{"compound": "Pb2BrCl3", "space_group": "#31", "method": "r2SCAN+rVV10", "atomic volume [Å^3/atom]": 27}
{"compound": "K2TiF6", "space_group": "#164", "expt.": "volume 14.63 Å³/atom (diffraction)", "method": "r2SCAN+U", "atomic volume [Å^3/atom]": 14}
{"compound": "SrHf2O4F2", "space_group": "C2/c", "method": "DFT-r2SCAN", "atomic volume [Å^3/atom]": 13}
{"compound": "LiScGe", "space_group": "#189", "method": "DFT-r2SCAN", "atomic volume [Å^3/atom]": 17}